First-principles data

Compound & Space group & Case & experiment & Functional & Remark & Result \\
\hline
AgW2O6 & Fm-3m & - & - & PET-OMAD-S (machine-learned potential) & - & lowest optical phonon at the zone centre (negative if imaginary) -36.22 cm⁻¹ \\
NbWSSe$_{3}$ & No. 156 & - & - & GFN1-xTB (tight binding) & doubtful: it relaxed to a cell whose proportions differ from the given one's by over 8% & density of states within about 0.2 eV of the Fermi level 0.801 states/eV per atom \\
copper indium diselenide (CuInSe$_{2}$) & No. 115 & at 0.5 GPa & CuInSe2 (I-42d) at ambient pressure: highest zone-centre phonon 212 cm⁻¹ (unpolarised far-infrared reflectivity) & PET-MAD-S 1.6 (machine-learned potential) & without LO-TO splitting & highest zone-center phonon 207 cm⁻¹ \\
WMoGeSi$_{3}$ & No. 8 & +1.5% uniaxial strain along [100] & - & GGA-PBEsol & - & lattice constant a 8.673 Å; lattice constant b 3.214 Å; lattice constant c 6.456 Å; density 8.725 g/cm³; mean distance to the nearest neighbour 2.603 Å; shortest distance from Ge to its first shell of neighbours 2.642 Å \\
Y2Ge2O7 & C2/m & on the lattice of Y2Si2O7 & - & GGA-PBEsol & - & mean distance to the nearest neighbour 1.810 Å; mean distance from the Ge site to its 4 nearest neighbours 1.732 Å \\
sphalerite zinc telluride & - & - & volume 28.22 Å³/atom (diffraction) & AM05 & - & volume 28.3 Å³ per atom \\
ordered CoGe$_{1.75}$Si$_{0.25}$ & No. 5 & +1.5% uniaxial strain along [100] & - & GGA-PBE & - & volume 14.5 Å³ per atom \\
RuCo$_{3}$GeSi$_{3}$ & No. 146 & - & - & r²SCAN & - & volume 11.7 Å³ per atom \\
K$_{2}$Na$_{2}$OBr$_{2}$ & No. 139 & - & - & LDA & doubtful: it includes the strain energy of another functional's geometry & formation energy -1.61 eV per atom \\
LiCuTi$_{4}$S$_{8}$ & No. 216 & - & - & GFN1-xTB (tight binding) & - & volume 17.4 Å³ per atom \\
YBa$_{2}$NbO$_{6}$ & No. 123 & - & YBa2NbO6 (Fm-3m): Young's modulus 217 GPa (nanoindentation) & SevenNet-l3i5 (machine-learned potential) & - & shear modulus (Hill average) 71.67 GPa; Young's modulus (Hill average) 181.3 GPa; elastic constant C11 263.8 GPa; elastic constant C12 74.27 GPa; elastic constant C13 59.25 GPa; elastic constant C33 244.8 GPa \\
copper gallium oxide (CuGaO$_{2}$) & No. 99 & - & CuGaO2 (R-3m): density 6.034 g/cm³ (X-ray) & rev-vdW-DF2 & - & lattice constant a 3.943 Å; lattice constant c 3.251 Å; density 5.430 g/cm³; mean distance to the nearest neighbour 1.996 Å \\